{"formula": "trigonal AlGaCu2O4", "sg": "P-3m1, No. 164", "xc": "DFT-PBE", "average volume per atom [Å³ per atom]": 11.0}
{"formula": "CdSnAs2", "sg": "P3m1", "case": "at 2 GPa", "xc": "CHGNet 0.3.0 (machine-learned potential)", "average volume per atom [Å³ per atom]": 28.5}
{"formula": "orthorhombic GaCrF5", "sg": "Immm, No. 71", "case": "(010) plane strained biaxially by +4.5%", "xc": "SevenNet-0 (machine-learned potential)", "average volume per atom [Å³ per atom]": 14.4}
{"formula": "monoclinic Ti6ZrN7", "sg": "C2/m, No. 12", "case": "(001) plane strained biaxially by +0.8%", "xc": "PET-OMAD-S (machine-learned potential)", "average volume per atom [Å³ per atom]": 9.8}
{"formula": "tetragonal NbRuSr2O6", "sg": "I4/m, No. 87", "case": "(001) plane strained biaxially by +1.6%", "xc": "MACE-MPA-0 (machine-learned potential)", "average volume per atom [Å³ per atom]": 13.3}
{"formula": "clinopyroxene MgGeO3", "sg": "C2/c, No. 15", "xc": "DFT (LDA)", "average volume per atom [Å³ per atom]": 10.7, "expt.": "volume 10.88 Å³/atom (293 K, diffraction)"}
{"formula": "tetragonal BaNi2GeSn", "sg": "I4mm, No. 107", "case": "uniaxial strain ε = +1% along [110]", "xc": "PET-OMat-S (machine-learned potential)", "average volume per atom [Å³ per atom]": 22.2}
{"formula": "LaTaP2Cl2", "sg": "R-3m", "case": "at 2 GPa", "xc": "DFT (r2SCAN)", "average volume per atom [Å³ per atom]": 22.6}